First-principles data

PET-MAD-S 1.6 (machine-learned potential) run on Ag2Cl6InLi [#146] finished: C44 = 9.13 GPa, Poisson's ratio νH in the Hill approximation = 0.349, longitudinal wave velocity of the polycrystalline aggregate = 3.319 km/s, transverse acoustic velocity vT in polycrystalline form = 1.598 km/s, θD from the mean sound velocity = 188.7 K
vdW-DF-C09 run on ordered Al2Te1.5Se1.5 [#8] (remark: doubtful) finished: electron band mass = 0.38 m_0
GGA-PBEsol run on CdN2Zr [#141] (remark: without LO-TO splitting) finished: highest phonon wavenumber at q = 0 (without LO–TO splitting) = 505 cm⁻¹
CAM-B3LYP run on F6NNaRb2 [#225] finished: computed minimum direct band gap = 7.301 eV
GGA-PBEsol run on Y3Au2Pd3 [P-62m] finished: computed band gap Eg = 0.00 eV
HSE06 hybrid DFT run on Hf2OTi [#9], on the lattice of Hf2ZrO finished: near-Fermi-level density of states (DOS, window half-width ≈ 0.2 eV) = 0.255 states/eV per atom
MACE-MPA-0 (machine-learned potential) run on AgAl5BaNi [#15] finished: G_Hill = 40.74 GPa, isotropic Young's modulus in the Voigt–Reuss–Hill (VRH) scheme = 102.5 GPa, ω_max(Γ) of the simulation cell = 396.6 cm⁻¹, energy relative to the Imm2 ordering = -10.59 meV/atom, Poisson's ratio νH in the Hill approximation = 0.258, longitudinal wave velocity of the polycrystalline aggregate = 5.188 km/s
r2SCAN meta-GGA run on AlMo5Nb4 [#123] finished: computed band gap Eg = 0.00 eV
revPBE0 run on IrLa6O12 [#148], +3% biaxial strain in the (0001) plane finished: optical absorption threshold at 10 per micron = 3.432 eV, reflectance at 589 nm = 13.86 %, n at 589 nm = 2.186, absorption index k at 589 nm = 0.000, n at 193 nm = 2.459, absorption index k at 193 nm = 0.166
HSE06 hybrid DFT run on F6MgMo [#163], +1.6% biaxial strain in the (0001) plane finished: volume per atom = 13.6 Å3/atom
HSE06+D3 run on GeInTe3 [#148], -4.5% biaxial strain in the (0001) plane, other dimensions held finished: computed minimum direct band gap = 0.600 eV, strain energy Es = 45.46 meV/atom, mean in-plane stress (negative in compression) = -5.370 GPa
TM run on BaSrCeFeO6 [F-43m] finished: volume per atom = 13.7 Å3/atom
r2SCAN+rVV10 run on Br6HgMn [#12] finished: enthalpy of formation = -0.81 eV atom⁻¹
r2SCAN meta-GGA run on chalcopyrite As2MgSi, +1.5% shear strain between [100] and [001] finished: optical absorption threshold at 10 per micron = 2.606 eV, reflectance at 589 nm = 31.30 %, n at 589 nm = 3.540, absorption index k at 589 nm = 0.010, n at 193 nm = 1.621, absorption index k at 193 nm = 2.451
rVV10 run on AsCl5 [#14], on the lattice of SbCl5 finished: electron band mass = 0.87 m_0
LC-ωPBE run on Al3Cu3Se8Si [#81] finished: computed band gap Eg = 7.68 eV
GGA-PBEsol run on Ga2Al2AsSb3 [C2] finished: volume per atom = 27.3 Å3/atom
HSE06 hybrid DFT run on Co4Fe3Mn3 [#156], on the lattice of Fe3Co4Pd3 finished: near-Fermi-level density of states (DOS, window half-width ≈ 0.2 eV) = 0.293 states/eV per atom, degree of spin polarisation around EF = -18.69 %, max. atomic spin moment ms = 3.963 μ_B
CAM-B3LYP run on Ag2MnO6Se [#146], spins parallel finished: max. atomic spin moment ms = 2.888 μ_B
r2SCAN meta-GGA run on BaF6Pb [#148] finished: bulk modulus K = 44 GPa
SCAN run on KLaO6Sn2 [#123], -2.4% uniaxial strain along [100] finished: strain energy Es = 7.123 meV/atom, axial stress under uniaxial loading (tensile positive) = -7.068 GPa
r2SCAN meta-GGA run on BaFNaSe [#129] finished: enthalpy of formation = -2.65 eV atom⁻¹
DFT-LDA run on fct CoPt, +3% biaxial strain in the (001) plane finished: near-Fermi-level density of states (DOS, window half-width ≈ 0.2 eV) = 1.272 states/eV per atom, mean magnitude of the group velocity on the Fermi surface = 3.621 10⁵ m/s, degree of spin polarisation around EF = -57.82 %, max. atomic spin moment ms = 1.775 μ_B, magnetocrystalline anisotropy energy E_MCA (positive favors an easy axis) = 0.546 meV/atom, E_MCA/V (easy axis positive) = 6.785 MJ/m³; vs experiment: CoPt (P4/mmm): ordered moment = 1.7 μB (for Co, on a powder); unstrained CoPt (P4/mmm): magnetic anisotropy constant = 4.9 MJ/m³
r2SCAN meta-GGA run on GaIr2Ti [#139], -1% uniaxial strain along [001] finished: mean transverse normal strain = 0.335 %